Calculated properties

PET-OMat-S (machine-learned potential) gives AlZnMn$_2$ (P4/mmm, tetragonal) (+0.75% shear strain between [110] and [001]) a strain-induced change in total energy of 0.235 meV/atom and a shear stress of 0.771 GPa.
MACE-MPA-0 (machine-learned potential) predicts that Hf$_2$Ba$_2$O$_5$S (Pmmm, orthorhombic) has a formation enthalpy of -3.1 eV per atom.
DFT-PBEsol gives Ga$_2$In$_2$P$_3$As (Pmm2, orthorhombic) (-2% uniaxial strain along [100]) a V/N of 23 A^3/atom.
DFT-PBEsol gives CuBe4P3 (P-6m2) (at 1 GPa) a near-Fermi-level density of states (DOS, window half-width ≈ 0.2 eV) of 0.348 states/eV per atom.
HSE06@PBE predicts that NbS$_2$Cl$_2$ (C2/m, monoclinic) (-1.2% uniaxial strain along [001]) has a calculated bandgap of 2.2 eV. As measured, unstrained NbS2Cl2 (C2/m) has a band gap of 1.89 eV (single crystal, 298 K, indirect, optical absorption).
DFT-PBEsol predicts that PtMn$_3$O (P$\bar{4}$m2, tetragonal) (+1.6% uniaxial strain along [110]) (remark: doubtful: the cells may differ in a second way, such as a distortion that only some of them made, so their differences needn't come from the stated change) has a near-Fermi-level density of states (DOS, window half-width ≈ 0.4 eV) of 0.900 states/eV per atom, a spin polarization P close to the Fermi level of 2.95 %, a maximum local spin moment of 2.784 μ_B and a strain-induced change in total energy of 0.865 meV/atom.
r²SCAN+D3(BJ) gives Se$_3$Cl$_2$ (P2$_1$/c, monoclinic) (+2.4% uniaxial strain along [100]) an a-axis lattice constant of 7.132 Å, a lattice parameter b of 7.937 Å, a lattice constant c of 10.88 Å, a density of 3.845 g/cc, an average distance from each atom to its closest neighbor of 2.302 Å and a minimum first-shell distance around Se of 2.220 Å.
DFT-PBEsol gives AgNaCl$_2$ (P4/mmm, tetragonal) (remark: without LO-TO splitting) a maximum zone-center phonon frequency (no LO-TO splitting) of 216 cm-1.
DFT-PBEsol predicts that Bi4NO4Cl (C2/m) has a V/N of 18 A^3/atom.
DFT-r2SCAN gives Pt$_2$RuTe$_6$ (C2/m, monoclinic) a near-Fermi-level density of states (DOS, window half-width ≈ 0.2 eV) of 0.414 states/eV per atom.
PBE+SOC predicts that a 2D slab of SiS$_2$ (silicon disulfide) (on the lattice of GeS2) has a conduction band minimum below the vacuum level of 4.1 eV.
DFT-PBEsol predicts that Bi$_2$Pd$_3$S$_2$ (R$\bar{3}$m, rhombohedral) (+1.2% shear strain between [0001] and [1-100]) has an average distance from each atom to its closest neighbor of 2.484 Å, a minimum first-shell distance around Bi of 2.818 Å and a longest Bi–neighbour distance in the first coordination sphere of 3.026 Å.
vdW-DF2 predicts that TaWSeTe$_3$ (P3m1, trigonal) has a V/N of 29 A^3/atom.
HSE06@PBE predicts that a 2D slab of Al$_6$TeSe$_3$S$_2$ (remark: doubtful) has a conduction band minimum below the vacuum level of 3.6 eV.
PBEsol+D3(BJ) gives La$_4$O$_3$S$_3$ (P2/m, monoclinic) (at 3 GPa) (remark: doubtful) a directionally averaged hole effective mass (harmonic mean) of 0.604 m_e.
DFT (LDA) gives InScSi$_2$O$_7$ (C2, monoclinic) a calculated smallest direct gap of 3.524 eV.
DFT-PBEsol gives CoCu2 (I4/mmm) a V/N of 11 A^3/atom.
rSCAN predicts that CdTe$_2$ (Pa$\bar{3}$, cubic) has a formation enthalpy of -0.3 eV per atom.
DFT-r2SCAN predicts that ZrHfSr$_2$O$_6$ (P2$_1$/c, monoclinic) (+0.8% biaxial strain in the (001) plane) has a m$_e$* of 0.67 m_e.
PET-OMat-S (machine-learned potential) gives orthorhombic iron ditelluride (-1% uniaxial strain along [010]) a V/N of 21 A^3/atom. Experiment gives unstrained FeTe2 (Pnnm) a volume of 21.44 Å³/atom (diffraction).
MACE-MPA-0 (machine-learned potential) predicts that AlAg$_5$Sc$_2$ (R$\bar{3}$m, rhombohedral) (-2% uniaxial strain along [11-20]) has a strain-induced change in total energy of 0.519 meV/atom and a σ (uniaxial, tension positive) of -0.415 GPa.
DFT (LDA) predicts that Li$_2$ClF (P4/mmm, tetragonal) has a stiffness matrix element C33 of 111.8 GPa, a stiffness matrix element C44 of 30.99 GPa, a Poisson's ratio ν$_H$ in the Hill approximation of 0.222, a longitudinal wave velocity of the polycrystalline aggregate of 6.514 km/s, a transverse elastic wave velocity in the polycrystal of 3.896 km/s and a Debye temperature from elastic constants of 559.3 K.
DFT-PBE predicts that Mo$_2$LaLiO$_8$ (I$\bar{4}$, tetragonal) has a V/N of 14 A^3/atom.
GW (G0W0@PBE) gives GaAlAs2 (R3m) a calculated bandgap of 1.8 eV.